Computed values

When PtIr3Sn4 (R3) is calculated with PET-OMat-S (machine-learned potential), the volume is 18.7 Å³/atom.
We ran PBEsol on niobium vanadium selenide (NbV3Se8) (C2/m) and found that its volume is 19.1 Å³/atom.
We ran PET-OMat-S (machine-learned potential) on barium tantalum oxide (BaTaO3) (Pm-3m) and found that its volume is 14.1 Å³/atom.
We ran PBE on 6H-BaO3Ti (-1% [1-100] uniaxial strain) and found that its volume is 13.4 Å³/atom. Experiment gives unstrained BaO3Ti (P63/mmc) a volume of 13.21 Å³/atom (296 K, diffraction).